{"formula": "La2Sn2O7", "sg": "Fd-3m", "lab value": "optical gap 3.93 eV (cubic, hydrothermal powder, 13 nm crystallites, from absorption edge, UV-vis diffuse reflectance)", "xc": "GW (G₀W₀@r2SCAN)", "computed maximum gap around the Fermi energy [eV]": 4.692, "computed energy gap between occupied and unoccupied states [eV]": 4.692}
{"formula": "orthorhombic Cr2Se2ClI", "sg": "Pmm2", "case": "S substituting for I (S_I), site fraction 1/4", "xc": "hybrid DFT (HSE06)", "computed maximum gap around the Fermi energy [eV]": 0.700, "computed energy gap between occupied and unoccupied states [eV]": 0.700, "net magnetic moment of the simulation cell (spin only) [Bohr magnetons]": 23, "largest local magnetic moment (spin contribution) [Bohr magnetons]": 3.136}
{"formula": "orthorhombic BaAl2S2Se2", "sg": "Cccm", "xc": "PBEsol0", "computed maximum gap around the Fermi energy [eV]": 5.001, "computed energy gap between occupied and unoccupied states [eV]": 5.001}
{"formula": "SrHfO3", "sg": "Pnma", "case": "K substituting for Sr, 1 in 8", "lab value": "SrHfO3 (Pnma): band gap 6.1 eV (film, spectroscopic ellipsometry)", "xc": "AM05", "computed maximum gap around the Fermi energy [eV]": 4.082, "computed energy gap between occupied and unoccupied states [eV]": 0.000}
{"formula": "orthorhombic In2S3", "sg": "Pbam", "case": "P substituting for S (P_S) (site 2 of 3), site fraction 1/24", "lab value": "undoped In2S3 (beta, tetragonal, I41/amd): band gap 2.0 eV (single crystal, optical absorption)", "xc": "r2SCAN+D3(BJ)-ATM", "computed maximum gap around the Fermi energy [eV]": 0.739, "computed energy gap between occupied and unoccupied states [eV]": 0.739}
{"formula": "TlI-type TlBr", "case": "neutral Tl vacancy (V_Tl), supercell size: 24 atoms", "lab value": "undoped TlBr (CsCl type, Pm-3m): band gap 2.7 eV (approximate)", "xc": "vdW-DF-cx", "computed maximum gap around the Fermi energy [eV]": 2.179, "computed energy gap between occupied and unoccupied states [eV]": 0.000}
{"formula": "orthorhombic Pb7Se4Te3", "sg": "Immm", "case": "neutral interstitial H atom (H_i), supercell size: 28 atoms", "xc": "hybrid DFT (HSE06)", "computed maximum gap around the Fermi energy [eV]": 0.720, "computed energy gap between occupied and unoccupied states [eV]": 0.000}
{"formula": "rhombohedral In7P3As4", "sg": "R3", "case": "O substituting for P (O_P), site fraction 1/6", "xc": "hybrid DFT (HSE06)", "computed maximum gap around the Fermi energy [eV]": 0.317, "computed energy gap between occupied and unoccupied states [eV]": 0.000}
{"formula": "tetragonal ZnIr2Se4", "sg": "I41/amd", "case": "P substituting for Se (P_Se), site fraction 1/16", "xc": "hybrid DFT (HSE06)", "computed maximum gap around the Fermi energy [eV]": 1.297, "computed energy gap between occupied and unoccupied states [eV]": 0.000}
{"formula": "monoclinic WMoS4", "sg": "Cm", "lab value": "WMoS4 (alloy, P63/mmc): band gap 1.4 eV (photoluminescence at ambient conditions)", "xc": "DFT (PBEsol)", "computed maximum gap around the Fermi energy [eV]": 0.847, "computed energy gap between occupied and unoccupied states [eV]": 0.847}
{"formula": "rhombohedral LaAlO3", "sg": "R-3c", "case": "As substituting for O (As_O), site fraction 1/24", "lab value": "undoped LaAlO3 (R-3c): band gap 5.6 eV (single crystal, optical measurement)", "xc": "DFT (PBEsol)", "computed maximum gap around the Fermi energy [eV]": 1.872, "computed energy gap between occupied and unoccupied states [eV]": 0.042}
{"formula": "monoclinic KGdPdO3", "sg": "C2/m", "xc": "hybrid DFT (HSE06)", "computed maximum gap around the Fermi energy [eV]": 2.482, "computed energy gap between occupied and unoccupied states [eV]": 2.482, "largest local magnetic moment (spin contribution) [Bohr magnetons]": 6.924}
{"formula": "orthorhombic MgPb2Sn2Se5", "sg": "Imm2", "case": "neutral Se on the Pb site (Se_Pb) (site 2 of 2), supercell size: 30 atoms", "xc": "hybrid DFT (HSE06)", "computed maximum gap around the Fermi energy [eV]": 0.734, "computed energy gap between occupied and unoccupied states [eV]": 0.734}
{"formula": "monoclinic CuHgF5", "sg": "C2/m", "xc": "DFT (LDA)", "computed maximum gap around the Fermi energy [eV]": 1.111, "computed energy gap between occupied and unoccupied states [eV]": 0.000}
{"formula": "baddeleyite TiO2", "lab value": "TiO2 (anatase, I41/amd): band gap 3.2 eV", "xc": "r2SCAN50", "computed maximum gap around the Fermi energy [eV]": 7.399, "computed energy gap between occupied and unoccupied states [eV]": 7.399}
{"formula": "orthorhombic Cs5Nb2S4Br9", "sg": "Immm", "case": "neutral Nb vacancy (V_Nb), supercell size: 40 atoms", "xc": "DD-r2SCANH", "computed maximum gap around the Fermi energy [eV]": 2.920, "computed energy gap between occupied and unoccupied states [eV]": 2.920, "net magnetic moment of the simulation cell (spin only) [Bohr magnetons]": 1, "largest local magnetic moment (spin contribution) [Bohr magnetons]": 0.366}
{"formula": "CsScS2", "sg": "R-3m", "case": "Ti substituting for Sc, 1 in 7", "xc": "DSH", "remark": "doubtful", "computed maximum gap around the Fermi energy [eV]": 3.299}
{"formula": "MgCN2", "sg": "Pnma", "case": "S substituting for N (site 2 of 2), 1 in 16", "xc": "optB88-vdW", "remark": "doubtful", "computed maximum gap around the Fermi energy [eV]": 1.507}
{"formula": "rhombohedral In6GaP3As4", "sg": "R3m", "xc": "r2SCANh", "computed maximum gap around the Fermi energy [eV]": 0.820, "computed energy gap between occupied and unoccupied states [eV]": 0.820}
{"formula": "tetragonal InGa3P2As2", "sg": "P-4m2", "case": "Ge substituting for P (Ge_P), site fraction 1/8", "xc": "hybrid DFT (HSE06)", "computed maximum gap around the Fermi energy [eV]": 1.157, "computed energy gap between occupied and unoccupied states [eV]": 0.000}
{"formula": "monoclinic Al2O3", "sg": "Pm", "lab value": "Al2O3 (α, R-3c): band gap 8.7 eV (single crystal)", "xc": "GW (G₀W₀@r2SCAN)", "computed maximum gap around the Fermi energy [eV]": 7.248, "computed energy gap between occupied and unoccupied states [eV]": 7.248}
{"formula": "rhombohedral Mg2HfSnO6", "sg": "R3", "case": "neutral Sn vacancy (V_Sn), supercell size: 40 atoms", "xc": "DFT (PBEsol)", "computed maximum gap around the Fermi energy [eV]": 3.066, "computed energy gap between occupied and unoccupied states [eV]": 0.000}
{"formula": "monoclinic Mo4SSe4Te3", "sg": "Cm", "case": "neutral Mo on the Se site (Mo_Se) (site 4 of 4), supercell size: 24 atoms", "xc": "evGW0@r2SCAN", "computed maximum gap around the Fermi energy [eV]": 0.500, "computed energy gap between occupied and unoccupied states [eV]": 0.500}
{"formula": "monoclinic Na2TlInS4", "sg": "P2/m", "case": "neutral Na vacancy (V_Na) (site 2 of 2), supercell size: 32 atoms", "xc": "hybrid DFT (HSE06)", "computed maximum gap around the Fermi energy [eV]": 1.401, "computed energy gap between occupied and unoccupied states [eV]": 0.000, "net magnetic moment of the simulation cell (spin only) [Bohr magnetons]": 1, "largest local magnetic moment (spin contribution) [Bohr magnetons]": 0.091}